LDA gives D019 Ti3In in #194 a mean density of states in a window of roughly ±0.2 eV centred on EF of 0.987 states/eV per atom. rVV10 predicts that a (100) film of Mg4Pt2Ga3 (thickness ≈ 14 Å, indices referred to the ordered cell) has a mean density of states in a window of roughly ±0.2 eV centred on EF of 0.318 states/eV per atom. MS1 predicts that MoCoNi2Si5 in #44 has a mean density of states in a window of roughly ±0.2 eV centred on EF of 0.483 states/eV per atom. PBEsol+SOC gives DyCu2Si2 in #139 a mean density of states in a window of roughly ±0.2 eV centred on EF of 1.560 states/eV per atom, a highest spin moment of any atom of 4.570 μB and a largest magnitude of the atomic orbital moment μL of 3.087 μB. In experiments on it, the ordered moment is 8.2 μB (for Dy, neutron powder diffraction). r2SCAN+SOC gives the (101) surface plane of Sr2Cu in #140 (7.7 Å thin film) a mean density of states in a window of roughly ±0.2 eV centred on EF of 0.716 states/eV per atom. vdW-DF2 predicts that MnNi5 in #65 has a mean density of states in a window of roughly ±0.2 eV centred on EF of 1.179 states/eV per atom, an electron spin polarization in an energy window around EF of -18.75 % and a highest spin moment of any atom of 3.096 μB. r²SCAN gives ThPtAl in P-62m a mean density of states in a window of roughly ±0.2 eV centred on EF of 0.401 states/eV per atom. LDA gives the (110) surface plane of BaCd in #221 (5.9 Å thin film) a mean density of states in a window of roughly ±0.2 eV centred on EF of 1.245 states/eV per atom. r²SCAN predicts that the (10-11) surface plane of Ti3In2 in #166 (7.8 Å thin film) has a mean density of states in a window of roughly ±0.2 eV centred on EF of 0.650 states/eV per atom, an electron spin polarization in an energy window around EF of 9.75 % and a highest spin moment of any atom of 1.038 μB. optPBE-vdW predicts that the (101) surface plane of AgCu in #129 (8.3 Å thin film) has a mean density of states in a window of roughly ±0.2 eV centred on EF of 0.310 states/eV per atom. r2SCAN+rVV10 predicts that the (0001) surface plane of Co2GaGe2 in #164 (18.9 Å thin film) has a mean density of states in a window of roughly ±0.2 eV centred on EF of 0.381 states/eV per atom. HSE06 predicts that the (11-20) surface of MgSc2Au4In in R-3m (11.7 Å film) has a mean density of states in a window of roughly ±0.2 eV centred on EF of 0.412 states/eV per atom. LDA predicts that the (100) surface of Sc3Pd2 in P4/mbm (7.3 Å film) has a mean density of states in a window of roughly ±0.2 eV centred on EF of 1.282 states/eV per atom. BEEF-vdW predicts that the (10-10) surface of Fe2Co2PtNi in P-3m1 (7.0 Å film) (remark: doubtful: the cells may differ in a second way, such as a distortion that only some of them made, so their differences needn't come from the stated change) has a mean density of states in a window of roughly ±0.2 eV centred on EF of 0.852 states/eV per atom, an electron spin polarization in an energy window around EF of -65.05 % and a highest spin moment of any atom of 2.834 μB. LDA gives the (010) surface of Ag2Al in P21/m (7.5 Å film) a mean density of states in a window of roughly ±0.2 eV centred on EF of 0.280 states/eV per atom. r²SCAN predicts that the (110) surface plane of Mg2Pd4Sn3 in #12 (7.8 Å thin film) has a mean density of states in a window of roughly ±0.2 eV centred on EF of 0.392 states/eV per atom. LDA gives CuZn2Al in I4/mmm a mean density of states in a window of roughly ±0.2 eV centred on EF of 0.318 states/eV per atom and a Fermi velocity averaged over the Fermi surface of 11.40 10⁵ m/s. HSE12 predicts that BaPt2GeBi in #11 has a mean density of states in a window of roughly ±0.2 eV centred on EF of 0.263 states/eV per atom. GGA-PBEsol predicts that the (10-10) surface plane of V2Mo3Cr4 in #164 (3.6 Å thin film) has a mean density of states in a window of roughly ±0.2 eV centred on EF of 1.217 states/eV per atom. optB88-vdW predicts that the (100) surface plane of PdZn3 in #139 (5.7 Å thin film) has a mean density of states in a window of roughly ±0.2 eV centred on EF of 0.343 states/eV per atom. HSE12s+SOC gives the (001) surface plane of LaRhSi2 in #63 (8.4 Å thin film) a mean density of states in a window of roughly ±0.2 eV centred on EF of 0.432 states/eV per atom. r²SCAN predicts that the (100) surface plane of EuCuGa3 in #107 (6.3 Å thin film) (remark: not the ground state; doubtful) has a mean density of states in a window of roughly ±0.2 eV centred on EF of 0.704 states/eV per atom. rev-vdW-DF2 gives SrMgAg in #129 a mean density of states in a window of roughly ±0.2 eV centred on EF of 0.672 states/eV per atom. r2SCAN+SOC gives the (11-20) surface plane of WMoGe2 in #187 (9.5 Å thin film) a mean density of states in a window of roughly ±0.2 eV centred on EF of 0.460 states/eV per atom.